{"formula": "Al1 Bi1 O6 Sc2", "sg": "R32, No. 155", "xc": "DFT (r2SCAN)", "remark": "doubtful: it includes the strain energy of another functional's geometry", "formation energy [eV/atom]": -2.84}
{"formula": "Ge1 Pd2 Pt2 Si3", "sg": "Pm, No. 6", "xc": "MACE-MPA-0 (machine-learned potential)", "formation energy [eV/atom]": -0.58}
{"formula": "Ge2 In1 Sb3 Se4 Te4", "sg": "Cm, No. 8", "xc": "PET-OMAD-S (machine-learned potential)", "formation energy [eV/atom]": -0.12}
{"formula": "C2 Ge1 Si2", "sg": "R3m, No. 160", "xc": "DFT (r2SCAN)", "remark": "doubtful: it includes the strain energy of another functional's geometry", "formation energy [eV/atom]": 0.67}
{"formula": "Cu1 O2 Pb1", "sg": "P4mm, No. 99", "xc": "vdW-DF-cx", "remark": "doubtful: it relaxed to a cell whose proportions differ from the given one's by over 8%", "formation energy [eV/atom]": -0.94}
{"formula": "Bi1 Hf2 K1 O6", "sg": "Amm2, No. 38", "xc": "MACE-MPA-0+D3(BJ) (machine-learned potential)", "formation energy [eV/atom]": -2.93}
{"formula": "WSSe", "sg": "P-6m2", "xc": "r2SCAN+rVV10", "remark": "doubtful: it includes the strain energy of another functional's geometry", "formation energy [eV/atom]": -0.77}
{"formula": "α-CsPbI3", "xc": "DFT-PBE", "formation energy [eV/atom]": -1.13, "lab value": "CsPbI3 (Pnma): formation enthalpy = -538.9 kJ/mol, or -1.117 eV/atom (solution calorimetry in DMSO)"}
{"formula": "Cd4 O8 Si1 Sn1", "sg": "C2/m, No. 12", "xc": "revPBE+D3(BJ)", "remark": "doubtful: it includes the strain energy of another functional's geometry", "formation energy [eV/atom]": -1.42}
{"formula": "ilmenite CdSnO3", "sg": "R-3, No. 148", "xc": "DFT-PBE", "remark": "doubtful: it includes the strain energy of another functional's geometry", "formation energy [eV/atom]": -1.42}
{"formula": "Se4 Sn1 W1", "sg": "P3m1, No. 156", "xc": "DFT (LDA)", "formation energy [eV/atom]": -0.23}
{"formula": "As1 Cd1 Cs4 P1", "sg": "R3m, No. 160", "xc": "DFT-PBEsol", "formation energy [eV/atom]": -0.38}
{"formula": "Ge2 Hf1 Mg1 O5", "sg": "P3m1, No. 156", "xc": "rVV10", "formation energy [eV/atom]": -2.11}
{"formula": "Al2 As1 O8 P1", "sg": "P222, No. 16", "xc": "DFT (LDA)", "remark": "doubtful: it includes the strain energy of another functional's geometry", "formation energy [eV/atom]": -2.08}
{"formula": "Pb1 Sn1", "sg": "Pm-3m, No. 221", "xc": "DFT-PBEsol", "formation energy [eV/atom]": 0.03}
{"formula": "Ge2Sn2SeTe3", "sg": "P4/mmm", "xc": "PET-OMat-S (machine-learned potential)", "formation energy [eV/atom]": -0.19}